First-principles data

| formula | space group | system | experiment | method | V/N [Å³ per atom] |
|---|---|---|---|---|---|
| LaYCo4Au4As4 | Pm | +2% uniaxial strain along [100] | - | PBEsol | 16.8 |
| FeNi₃CuAl₃ | P4mm, no. 99 | - | - | WC | 11.5 |
| ordered Ge₀.₂₅Si₀.₇₅O₂ | C2/m, no. 12 | -0.5% (100) biaxial strain | - | PBEsol | 8.2 |
| RuO2 | Pa-3 | - | RuO2 (P42/mnm): volume = 10.45 Å³/atom (diffraction) | PBEsol | 9.3 |
| niobium-tin (Nb₃Sn) | Pm3̄m, no. 221 | - | Nb3Sn (Pm-3n): volume = 18.42 Å³/atom (diffraction) | r2SCAN | 18.7 |
| GaB₅N₄Sb₂ | Amm2, no. 38 | - | - | PBE+D3(BJ) | 12.6 |
| Fe₂GaP | P2₁, no. 4 | - | - | PBE | 11.9 |
| PbAs₂Se₂Te₂ | R3̄m, no. 166 | - | - | rVV10 | 28.5 |
| ZnTiI6 | R-3 | - | - | PET-MAD-S 1.6 (machine-learned potential) | 33.8 |
| RhCo6Ni5 | P3m1 | -0.8% uniaxial strain along [0001] | - | PBE | 11.2 |
| CaCo₄O₈ | R3̄m, no. 166 | - | - | PBEsol | 11.2 |
| bismuth vanadate (BiVO₄) | Cmmm, no. 65 | - | BiVO4 (Pbcn): volume = 13.44 Å³/atom (diffraction) | PET-MAD-S 1.6 (machine-learned potential) | 12.8 |
| bcc gold | - | - | Au (Fm-3m): volume = 16.96 Å³/atom (diffraction) | PBE | 18.0 |
| ThFe₂ | Fd3̄m, no. 227 | under an applied pressure of 12 GPa | ThFe2 (I4/mmm) at ambient pressure: volume = 26.69 Å³/atom (diffraction) | MACE-MPA-0 (machine-learned potential) | 15.5 |
| ordered Ta₀.₅Nb₁.₅CN | C2/m, no. 12 | +3% (100) biaxial strain | - | SevenNet-0 (machine-learned potential) | 11.5 |
| InGaN2 | Cm | - | - | GFN1-xTB (tight binding) | 14.9 |
| MgCd3S4 | R3m | +2.4% uniaxial strain along [0001] | - | PBEsol | 24.4 |
| NiAs-type titanium monosulfide | - | uniaxially strained by -1.5% along [112̄0] | unstrained TiS (P63/mmc): volume = 15.18 Å³/atom (diffraction) | PBEsol | 14.2 |
| titanium tetrabromide (TiBr₄) | C2/c, no. 15 | -2.4% (001) biaxial strain | unstrained TiBr4 (Pa-3): volume = 35.67 Å³/atom (diffraction) | PBE+D3(BJ) | 28.0 |
| TiSnS₃Te | P3m1, no. 156 | +1% (0001) biaxial strain | - | LDA | 22.1 |
| ordered W₀.₂₅Mo₀.₇₅N | P3̄m1, no. 164 | +1.5% (0001) biaxial strain | - | PET-OMat-S (machine-learned potential) | 10.3 |
| ZrTi₄Nb₃N₈ | R3m, no. 160 | uniaxially strained by +2% along [0001] | - | r2SCAN | 10.3 |
| InAlPSb | Pmm2 | - | - | PBEsol | 27.0 |
| ordered Si₂.₅Ge₀.₅N₄ | Cc, no. 9 | uniaxially strained by -0.8% along [100] | - | PET-MAD-S 1.6 (machine-learned potential) | 10.7 |